r2SCAN meta-GGA run on Ni4Sn2As2O13 [Imm2] finished: magnetic moment = 0.00 μB/atom
DFT (PBEsol) run on Ga2PSb [No. 115], fixed Ga2AsSb cell finished: bulk modulus = 48 GPa
DFT (PBEsol) run on B2 AlSc, -1.5% (001) biaxial strain finished: lowest optical phonon at the zone centre (negative if imaginary) = 292.2 cm⁻¹
DFT (PBE) run on hcp Al finished: bulk modulus = 76 GPa [observed: Al (fcc, Fm-3m): bulk modulus = 76 GPa (298 K, from elastic constants)]
rev-vdW-DF2 run on SnPbI4 [No. 12] finished: calculated smallest direct gap = 1.881 eV
DFT (PBE) run on WMoN2 [P3m1] finished: lattice constant a = 2.935 Å, lattice constant c = 19.07 Å, density = 10.78 g/cm³, mean distance to the nearest neighbour = 1.994 Å, shortest distance from Mo to its first shell of neighbours = 1.982 Å, longest distance from Mo to its first shell of neighbours = 2.061 Å
DFT (PBE) run on PdCr2B [No. 82] finished: volume = 11.1 Å³/atom
DFT (PBEsol) run on TaWS2Se2, sheet, +1.6% uniaxial strain in its plane, at right angles to a shortest lattice vector finished: transverse strain in the plane = -0.360 %
CHGNet 0.3.0 (machine-learned potential) run on Pt2Rh [No. 164], +2.25% (0001) biaxial strain finished: energy relative to the unstrained cell = 10.17 meV/atom, mean in-plane stress, positive in tension = 4.426 GPa
DFT-LDA run on rutile TiO2 [P42/mnm], +3% biaxial strain in the (110) plane finished: volume = 10.6 Å³/atom [observed: unstrained TiO2 (P42/mnm): volume = 10.38 Å³/atom (diffraction)]
PET-OMAD-S (machine-learned potential) run on vacancy-ordered double perovskite SnCs2Cl6 [No. 225], -2% (110) biaxial strain finished: lowest optical phonon at the zone centre (negative if imaginary) = 40.12 cm⁻¹
DFT-LDA run on ZnCd3Te4 [No. 156] finished: hole mass (harmonic mean over directions) = 0.154 m_e
r2SCAN meta-GGA run on HfTaC2 [R-3m] finished: volume = 11.7 Å³/atom
DFT (PBE) run on ScYO3 [No. 167] finished: density = 4.736 g/cm³, mean distance to the nearest neighbour = 2.118 Å, lattice constant a = 5.670 Å, lattice constant c = 13.74 Å, mean distance from the Sc site to its 6 nearest neighbours = 2.100 Å [observed: ScYO3 (perovskite, Pnma): density = 4.931 g/cm³ (from unit-cell volume)]
HSE06@PBE run on GaAlAs2 [Cm], +0.75% uniaxial strain along [100] finished: calculated band gap = 1.78 eV
DFT (PBE) run on Al2GaAs3 [No. 44] (remark: doubtful: it includes the strain energy of another functional's geometry) finished: formation energy = -0.43 eV/atom
MACE-MPA-0 (machine-learned potential) run on Nb3HfO8 [No. 71] finished: shear modulus (Hill average) = 75.31 GPa, Young's modulus (Hill average) = 203.2 GPa
RPBE run on Sb2Se3, nanosheet finished: ionization potential = 5.12 eV
MACE-MPA-0 (machine-learned potential) run on Hg2CdTe3 [No. 21] finished: bulk modulus = 36 GPa
PET-OMAD-S (machine-learned potential) run on Ga4NP2Sb [No. 115] finished: formation energy = -0.18 eV/atom
DFT (PBE) run on NiFe3Si8 [No. 47] finished: density of states within about 0.4 eV of the Fermi level = 0.568 states/eV per atom
r2SCAN meta-GGA run on GeSn7 [No. 215] finished: volume = 33.7 Å³/atom
HSE06 hybrid DFT run on Ga2B3As5 [No. 160] finished: calculated smallest direct gap = 1.175 eV
DFT (PBE) run on 2H delafossite InCuO2 (remark: doubtful: the gap is so narrow that the bands may be inverted) finished: electron effective mass = 0.48 m_e
DFT-LDA run on PtSnS4 [No. 156], +0.8% (0001) biaxial strain finished: volume = 19.9 Å³/atom
DFT (PBE) run on GaNi3Mg2 [No. 166], +4.5% [1-100] uniaxial strain finished: density of states within about 0.2 eV of the Fermi level = 0.467 states/eV per atom
DFT (PBE) run on Rh4FeGe3 [No. 55] finished: lattice constant a = 5.579 Å, lattice constant b = 10.30 Å, lattice constant c = 3.955 Å
r2SCAN meta-GGA run on HfNb5CN5 [P3m1] finished: density of states within about 0.4 eV of the Fermi level = 0.373 states/eV per atom
DFT (PBEsol) run on TaInBa2O6 [No. 225] finished: volume = 14.2 Å³/atom
DFT (PBEsol) run on BiHg2Br [No. 166], pressure: 2 GPa finished: density of states within about 0.2 eV of the Fermi level = 0.466 states/eV per atom, mean Fermi velocity = 6.166 10⁵ m/s
DFT (PBE) run on VNbTa [No. 74] finished: volume = 16.9 Å³/atom
RPBE run on Cr2YRbO6 [No. 123] finished: density of states at the Fermi level = 0.322 states/eV per atom, spin polarisation near the Fermi level = 100 %, largest spin moment on one atom = 1.909 μB